Compound, Space group, Case, experimental value, Functional, Computed direct band gap [eV]
ScAgCr₂O₈, "I4̄m2, no. 119", 5 GPa, -, TASK, 0.896
InGa3Al2N6, Pmm2, -, -, HSE06, 2.685
GeSn₂S₂Se₄, "P3m1, no. 156", -, -, HSE06, 1.119
MgIn₂SnO₆, "R3, no. 146", [11̄00] axis strained uniaxially by +0.5%, -, r2SCAN, 2.544
Na₂GaF₅, "P4/mmm, no. 123", -, -, HSE06, 7.387
LaYW₂N₆, "Amm2, no. 38", -, -, r2SCAN, 1.736
BiSBr, "P6₃mc, no. 186", lattice fixed to that of BiSeBr, "BiSBr (Pnma): smallest direct gap 2.03 eV (film, photothermal deflection spectroscopy)", HSE06+D3(BJ), 2.507
4H-SiC, "P6₃mc, no. 186", "biaxial ε_∥ = -1%, (112̄0) plane", "unstrained SiC (3C, F-43m): smallest direct gap 6.0 eV (298 K)", mTASK, 4.260
Sn₃PtS₄Se₄, "P3m1, no. 156", -, -, HSE06+D3(BJ), 1.751
NaTl₃Br₄, "Cmmm, no. 65", -, -, r2SCAN0+SOC, 3.296
Ba₂Sr₂AsSbCl₂, "P2/m, no. 10", -, -, TASK, 2.070
CdGa₂Te₂Se₂, "C2, no. 5", -, -, HSE06, 1.904